First-principles data

Measurements on LiF (Fm-3m) find a bulk modulus of 65 GPa (isothermal, static compression). When rock-salt lithium fluoride is calculated with vdW-DF-cx, the B0 is 68 GPa. When FeV2O4 [Fd-3m] is calculated with r2SCAN+D3 (remark: D3 may have made this false), the B0 is 210 GPa. We ran revTPSS, Reuss's bound, as under hydrostatic pressure on alunite (Al₃H₆KO₁₄S₂) and found that its B0 is 45 GPa. When Al (Fm-3m) is measured, the bulk modulus is 75.2 GPa (isothermal). When aluminum [#225] is calculated with AM05, the B0 is 87 GPa. When mullite-type AlBO₄Pb is calculated with PBE0, Reuss's bound, as under hydrostatic pressure, the B0 is 75 GPa. In the lab, LaNi5 (P6/mmm) shows a bulk modulus of 137.4 GPa (ultrasound). We ran HSE06+D3 on CaCu5-type lanthanum pentanickel and found that its B0 is 144 GPa. Measurements on CdSe (P63mc) find a bulk modulus of 53.7 GPa (wurtzite). When wurtzite CdSe [P63mc] is calculated with rev-vdW-DF2, the B0 is 48 GPa. When B₂₁W₅ [#176] is calculated with optB88-vdW, the B0 is 278 GPa. Experiment gives Fe7C3 (phase not stated) a bulk modulus of 186 GPa (300 K, ferromagnetic, powder X-ray diffraction). When Fe7C3 [Pnma] is calculated with HSE06 (remark: it relaxed far from the starting structure), the B0 is 145 GPa. In experiments on BiFeO3 (R3c), the bulk modulus is 100 GPa (powder, synchrotron XRD in a diamond anvil cell at room temperature). We ran revPBE+D3, Reuss's bound, as under hydrostatic pressure on rhombohedral BFO and found that its B0 is 103 GPa. When rubidium tetrachlorocuprate [#64] is calculated with r2SCAN+U+rVV10, the B0 is 22 GPa. In the lab, CdGeAs2 (I-42d) shows a bulk modulus of 70 GPa. We ran rev-vdW-DF2 on chalcopyrite cadmium germanium arsenide and found that its B0 is 55 GPa. Experimentally, ZnWO4 (P2/c) has a bulk modulus of 153 GPa (ultrasonic velocities). When ZnWO4 [P2/c] is calculated with r2SCAN0, the B0 is 169 GPa. Experimentally, AgMg (Pm-3m) has a bulk modulus of 66.2 GPa (beta', single crystal, 250 K, from single-crystal elastic constants). When B2 AgMg [#221] is calculated with vdW-DF3-opt2, the B0 is 69 GPa. When TiOCl (Pmmn) is measured, the bulk modulus is 31 GPa (orthorhombic layered oxyhalide, ambient-pressure phase, 300 K, synchrotron x-ray powder diffraction). When titanium(III) oxychloride [#59] is calculated with PBEsol, Reuss's bound, as under hydrostatic pressure, the B0 is 5 GPa. When AgGaSe2 (I-42d) is measured, the bulk modulus is 65 GPa (chalcopyrite). We ran BLYP on chalcopyrite AGSe [#122] and found that its B0 is 42 GPa.